First-principles data

triclinic NaYbP₂S₆ (space group P1̄, no. 2) by PBE0 => average volume per atom 22.6 Å^3/atom
IrSb3 (space group Im-3) by r2SCAN => average volume per atom 25.4 Å^3/atom; vs observed: volume = 24.73 Å³/atom (diffraction)
monoclinic NaV₂O₄ (space group C2/c, no. 15) by r2SCAN => average volume per atom 11.7 Å^3/atom; vs observed: volume = 11.58 Å³/atom (293 K, diffraction)
CrB-type NbB (space group Cmcm) by PBE+D3 => average volume per atom 11.2 Å^3/atom; vs observed: volume = 11.39 Å³/atom (diffraction)
hexagonal Sc3In (space group P63/mmc) by optB86b-vdW => average volume per atom 22.6 Å^3/atom; vs observed: volume = 23.13 Å³/atom (diffraction)
tetragonal TbB₄ (space group P4/mbm, no. 127) by BLYP => average volume per atom 10.5 Å^3/atom; vs observed: volume = 10.22 Å³/atom (diffraction)
zinc blende ZnS (space group F4̄3m, no. 216) by vdW-DF-cx => average volume per atom 19.4 Å^3/atom; vs observed: volume = 19.84 Å³/atom (diffraction)
monoclinic Eu₂O₂(SO₄) (space group C2/c, no. 15) by RPBE => average volume per atom 13.4 Å^3/atom; vs observed: volume = 12.36 Å³/atom (diffraction)
cubic BAs (space group F-43m) by vdW-DF3-opt2 => average volume per atom 13.7 Å^3/atom; vs observed: volume = 13.63 Å³/atom (diffraction)
NaCl-type YbTe by AM05 => average volume per atom 29.4 Å^3/atom; vs observed: volume = 32.25 Å³/atom (diffraction)
rock salt ScN by HSE06 => average volume per atom 11.3 Å^3/atom; vs observed: volume = 11.39 Å³/atom (diffraction)
hexagonal BaSn₅ (space group P6/mmm, no. 191) by optB88-vdW => average volume per atom 30.8 Å^3/atom